How well do first-principles methods describe C8H9BrOS (P-1)?

Volume
- expt.: 10.85 Å³/atom (296 K, diffraction)
- calculated, r2SCAN+rVV10: 10.08 Å³/atom